Computed values

We ran GGA-PBE on intermetallic K2PdBi2 (Cmcm, orthorhombic) and found that its magnetization M is 0.00 Bohr magnetons per atom. We ran r²SCAN on intermetallic PtZnPb (Pnma, orthorhombic) and found that its theoretical E_gap is 0.00 eV. We ran r²SCAN on RbLaHf2O6 (rubidium lanthanum hafnium oxide) (Pmc21, orthorhombic) and found that its heat of formation is -3.53 eV per atom. When PrLuTe3 (praseodymium lutetium telluride) (Cmcm, orthorhombic) is calculated with GGA-PBE, the heat of formation is -1.38 eV per atom. When Hf3TiNi2Si4 (hafnium titanium nickel silicide) (Cm, monoclinic) is calculated with r²SCAN, the theoretical E_gap is 0.00 eV. When Ag3HgAsO4 (P1, triclinic) is calculated with HSE06+D3, the magnetization M is 0.00 Bohr magnetons per atom. We ran r²SCAN on CaRh3Si2 (calcium rhodium silicide) (Imma, orthorhombic) (no spin) and found that its mean atomic volume is 15.9 Å³/atom. We ran r²SCAN on kononovite (NaMg(SO4)F) and found that its mean atomic volume is 11.4 Å³/atom. When KCr2F5 (potassium chromium fluoride) (P21/m, monoclinic) is calculated with r2SCAN+U+rVV10, the heat of formation is -2.73 eV per atom. When rocksalt CaSe (Fm-3m, cubic) is calculated with r²SCAN, the high-frequency dielectric constant ε∞ (r2SCAN) is 5.11. When it is measured, the electronic permittivity is 5.1 (rock-salt). When GaAlTe3 (gallium aluminum telluride) (Cc, monoclinic) is calculated with r2SCAN+rVV10, the heat of formation is -0.45 eV per atom. We ran r²SCAN on CaAlBO4 (P1, triclinic) and found that its magnetization M is 0.00 Bohr magnetons per atom. When NaLi2Si (sodium lithium silicide) (P63/mmc, hexagonal) is calculated with r²SCAN, the theoretical density is 1.32 g/cm³, the decomposition energy ΔEd (compound minus competing phases) is 221 meV atom⁻¹, the cohesive energy per atom is 2.21 eV per atom and the N(EF) is 0.58 per eV per atom. When PrZn3 (Pnma) is calculated with GGA-PBE, the mean atomic volume is 20.1 Å³/atom. When BaMnSbAs (P4/nmm, tetragonal) is calculated with r²SCAN, the theoretical density is 5.74 g/cm³, the decomposition energy ΔEd (compound minus competing phases) is 24 meV atom⁻¹, the cohesive energy per atom is 3.60 eV per atom and the N(EF) is 0.06 per eV per atom. When Hf2W2SiH5 (P4/nmm, tetragonal) (compare: mixture) is calculated with RPBE against the same mixture, the RPBE formation energy with respect to the mixture of competing phases is 53 meV atom⁻¹. When CuTiF6 (copper titanium fluoride) (P4/mmm, tetragonal) is calculated with HSE, the theoretical E_gap is 1.53 eV. When RbPdH (Cmcm) is calculated with r²SCAN, the mean atomic volume is 24.3 Å³/atom. When FeO(OH)·H2O (P21, monoclinic) is calculated with r2SCAN+U+rVV10, the theoretical E_gap is 2.30 eV. When CuHgSeI (P212121) is calculated with HSE06+D3, the magnetization M is 0.00 Bohr magnetons per atom. When CdI2-type MnI2 is calculated with r2SCAN+rVV10, the theoretical E_gap is 2.47 eV. Measurements on MnI2 (P-3m1) find a band gap of 4.4 eV (film, 1 layer, scanning tunnelling microscopy and spectroscopy). When WRe2O6 (tungsten rhenium oxide) (Pbcn, orthorhombic) is calculated with r²SCAN, the mean atomic volume is 10.6 Å³/atom. When KCuHfSe3 (potassium copper hafnium selenide) (Cmcm, orthorhombic) is calculated with HSE, the theoretical lowest direct bandgap is 1.18 eV and the theoretical density is 5.87 g/cm³. In the lab, KCuHfSe3 (P21/m) shows a band gap of 1.3 eV (powder, diffuse reflectance). We ran r2SCAN+rVV10 on Hf3Te2S2Br4 (C2/m, monoclinic) and found that its magnetization M is 0.00 Bohr magnetons per atom. When Sr2BC2N2(CN) (Cm, monoclinic) is calculated with r²SCAN, the magnetization M is 0.00 Bohr magnetons per atom. When BiGaO3 (bismuth gallium oxide) (Pcca, orthorhombic) is calculated with r2SCAN+rVV10, the shear elastic modulus is 45 GPa and the E-modulus is 117 GPa. We ran GGA-PBE on HP-Bi2O3 (P31c) and found that its magnetization M is 0.00 Bohr magnetons per atom. We ran GGA-PBE on Y2Rh6B (yttrium rhodium boride) (Fm-3m, cubic) and found that its magnetization M is 0.00 Bohr magnetons per atom. We ran r²SCAN on intermetallic VAu5Ga2 (Pmc21, orthorhombic) and found that its mean atomic volume is 17.0 Å³/atom. We ran r2SCAN+U on CaLa2NiO6 (P21/c) and found that its theoretical density is 6.14 g/cm³ and its decomposition energy ΔEd (compound minus competing phases) is 53 meV atom⁻¹. When NaLi(N3)2 (C2/m) (no spin) is calculated with r²SCAN, the theoretical density is 1.93 g/cm³ and the cohesive energy per atom is 4.06 eV per atom. When NaB3CN2 (Pm, monoclinic) (no spin) is calculated with r²SCAN, the theoretical density is 2.03 g/cm³ and the cohesive energy per atom is 6.13 eV per atom.